Simulation summary

SevenNet-l3i5 (machine-learned potential) predicts that WMoMnB2 (#65) has a volume of 10.6 Å³/atom.

DFT-PBE gives ordered Ga1.5Al0.5O3 (#146) ((0001) plane strained biaxially by -1%) a volume of 9.6 Å³/atom.

DFT-PBE predicts that Sr2PtTeO6 (#12) has a volume of 17.0 Å³/atom.

DFT-PBEsol gives RuRhAl2 (#225) a volume of 13.1 Å³/atom.

MEAM (force field) predicts that L12 MnNi3 (Pm-3m) (+2% uniaxial strain along [111]) has a volume of 11.4 Å³/atom. When unstrained MnNi3 (Pm-3m) is measured, the volume is 11.60 Å³/atom (diffraction).

PBEsol+U gives zirconium orthosilicate (#14) a volume of 10.0 Å³/atom. As measured, ZrSiO4 (I41/amd) has a volume of 10.99 Å³/atom (diffraction).

SevenNet-0 (machine-learned potential) predicts that ScLuAlInO6 (#146) has a volume of 12.8 Å³/atom.

PET-OMAD-S (machine-learned potential) gives Ba2BiNbO6 (#123) (at a pressure of 2 GPa) a volume of 15.3 Å³/atom.

DFT-PBEsol predicts that HfTaNi2 (#123) has a volume of 14.9 Å³/atom.

PBE+D3(BJ) gives ordered SnS1.6Se0.4 (#164) (P-3m1-ordered, unlike-pair fraction 10%) a volume of 23.0 Å³/atom.

DFT-PBE predicts that Ni3Sn4 (#12) (at a pressure of 1.5 GPa) has a volume of 18.1 Å³/atom. Measurements on Ni3Sn4 (C2/m) at ambient pressure find a volume of 17.86 Å³/atom (diffraction).

MACE-MPA-0 (machine-learned potential) gives copper(II) stannate (#148) (remark: not the ground state) a volume of 11.7 Å³/atom.

MACE-MPA-0+D3(BJ) (machine-learned potential) predicts that SnPtS4 (P2/m) (+2% biaxial strain in the (100) plane) has a volume of 20.6 Å³/atom.

MACE-MPA-0 (machine-learned potential) predicts that Ge2Si2C (#160) ((0001) plane strained biaxially by -2%) has a volume of 16.8 Å³/atom.

MACE-MPA-0 (machine-learned potential) gives HfNb3N4 (#221) a volume of 11.2 Å³/atom.

DFT-PBE gives SiZrCN (#123) a volume of 11.2 Å³/atom.

DFT-PBE gives In4Ga3N6As (#160) a volume of 16.2 Å³/atom.

DFT-PBE predicts that TbCoSi (#62) has a volume of 16.7 Å³/atom.

PBE+D3(BJ) gives MoSSe (#187) ((0001) plane strained biaxially by +2.4%) a volume of 19.1 Å³/atom.

SevenNet-l3i5+D3(BJ) (machine-learned potential) gives Ba2SrTi3O9 (#25) a volume of 12.7 Å³/atom.

DFT-PBEsol gives ordered Ge0.3Si0.7 (#160) ((010) plane strained biaxially by +0.8%) a volume of 21.2 Å³/atom.

DFT-PBE predicts that Ti2WRu3 (Cmmm) (-0.5% uniaxial strain along [100]) has a volume of 14.8 Å³/atom.

DFT-PBEsol predicts that LiCu3Al4O8 (#5) ((010) plane strained biaxially by -0.5%) has a volume of 11.2 Å³/atom.

PET-OMat-S (machine-learned potential) predicts that PtNiSi (F-43m) (at 20 GPa) has a volume of 13.4 Å³/atom.